| Formula | Symmetry | Case | measured | Functional | Remark | Result |
|---|---|---|---|---|---|---|
| monoclinic Cd8S5Te3 | Cm | P_S center (site 5 of 5), substituted fraction x = 1/10 | - | DFT (PBEsol) | - | calculated largest gap near E_F 0.246 eV; calculated highest occupied to lowest unoccupied eigenvalue gap 0.000 eV |
| monoclinic PtCuAl4 | C2/m | - | - | PET-OMAD-S (machine-learned potential) | - | Hill-averaged shear modulus G_H 42.36 GPa; VRH-averaged elastic modulus E 112.3 GPa; Voigt-Reuss-Hill Poisson ratio ν_VRH 0.326; isotropic aggregate V_P 5.149 km/s; polycrystalline shear wave velocity 2.618 km/s; Debye characteristic temperature from elastic data 343.7 K |
| Ti4Pt3 | R-3 | neutral Ti vacancy (site 2 of 3), 28-atom cell, Ti-rich | - | optPBE-vdW | doubtful: it includes the strain energy of another functional's geometry | energy of formation 1.46 eV |
| ilmenite-type SnTiO3 | - | - | a = 5.075 Å (powder X-ray diffraction) | r²SCAN+rVV10 | - | lattice constant a 5.061 angstrom; c-axis lattice parameter 20.54 angstrom; calculated density 4.692 g/cm³; mean nearest-neighbor separation 1.959 angstrom; average spacing between neighboring layers 6.846 angstrom |